DFT results

Sn3Li4S8 (space group #166) was studied in r²SCAN, where its cell volume per atom equals 20 Å^3/atom. Al2CS (space group P-4m2) was studied in r2SCAN+rVV10, where its cell volume per atom equals 15 Å^3/atom. Ni4ZnO5 (space group #12) was studied in r²SCAN, where its cell volume per atom equals 9 Å^3/atom. Within HSE06, MgCu2SiTe4 (space group #121) is found to have a cell volume per atom of 28 Å^3/atom. Within HSEsol, BeCd4Se5 (space group #82) is found to have a cell volume per atom of 25 Å^3/atom. Within r²SCAN, Y2SiO7C (space group #2) is found to have a cell volume per atom of 11 Å^3/atom. In experiments on it, the volume is 11.28 Å³/atom (diffraction). Within r²SCAN, K2MgMoO2(PO4)2 (space group P1) is found to have a cell volume per atom of 14 Å^3/atom. Within r²SCAN, Y2Ni3 (space group Cmce) is found to have a cell volume per atom of 17 Å^3/atom. Ca48Ge7BO64 (space group Fm-3m) was studied in r²SCAN, where its cell volume per atom equals 14 Å^3/atom. Within r2SCAN+rVV10, ScRbCl3 (space group #194) is found to have a cell volume per atom of 26 Å^3/atom. Within r2SCAN+rVV10, La3AsTe3 (space group #11) is found to have a cell volume per atom of 37 Å^3/atom. Within r2SCAN+rVV10, NbPbSe2 (space group #194) is found to have a cell volume per atom of 24 Å^3/atom. Within r2SCAN+rVV10, Pb2Li2S3 (space group #164) is found to have a cell volume per atom of 22 Å^3/atom. Ca16Al24Cr3O64Se (space group #82) was studied in r²SCAN, where its cell volume per atom equals 15 Å^3/atom. SnLa3N2 (space group #59) was studied in r²SCAN, where its cell volume per atom equals 25 Å^3/atom. Within r2SCAN+U, Sr2CuTeO6 (space group I4/m) is found to have a cell volume per atom of 13 Å^3/atom. Experiment gives Sr2CuTeO6 (I4/m) a volume of 12.49 Å³/atom (diffraction).